crystal; symmetry; system; functional; remark; formation enthalpy [eV per atom]; experiment
platinum cobalt silicide (PtCoSi2); P4/mmm, no. 123; -; BLYP; doubtful: it includes the strain energy of another functional's geometry; 0.12; -
CuGaSTe; I2_12_12_1, no. 24; -; PET-OMAD-S (machine-learned potential); -; -0.37; -
ScYAlN3; P3m1; -; GGA-PBE; -; -1.48; -
V2S5; Pmmn; -; GGA-PBE; -; -0.52; -
Hg3SSeTe; Imm2, no. 44; -; PET-OMAD-S (machine-learned potential); -; -0.16; -
tantalum niobium nitride (TaNbN2); P-6m2, no. 187; -; GGA-PBE; -; -1.17; -
InSbSeTe2; R3m, no. 160; -; PBE+D3(BJ); -; -0.25; -
cadmium lead silicide (CdPbSi); P6_3/mmc, no. 194; -; GGA-PBEsol; -; 0.38; -
Li-Al compound Li13Al5; P-3m1, no. 164; -; GGA-PBE; doubtful: it includes the strain energy of another functional's geometry; -0.13; -
In5P2As3; Imm2, no. 44; -; LDA; doubtful: it includes the strain energy of another functional's geometry; -0.19; -
barium zirconium lead oxide (Ba4Zr3PbO12); Im-3m, no. 229; -; GGA-PBE; -; -2.89; -
lanthanum ruthenium silicide (LaRu3Si2); P6/mmm, no. 191; initially P63/m; GGA-PBEsol; -; -0.63; -
PtSi (platinum silicide); P6_3mc, no. 186; -; SCAN; doubtful: it includes the strain energy of another functional's geometry; -0.50; PtSi (Pnma): formation enthalpy = -120 kJ/mol, or -0.62 eV/atom (298.15 K)
AlP3N4; Pmm2, no. 25; -; MACE-MPA-0 (machine-learned potential); doubtful: it includes the strain energy of another functional's geometry; 0.15; -
HfTiSSe3; P3m1; -; r²SCAN; doubtful: it includes the strain energy of another functional's geometry; -1.43; -
BiSbS3; -; sheet; MS2; doubtful: it includes the strain energy of another functional's geometry; -0.28; -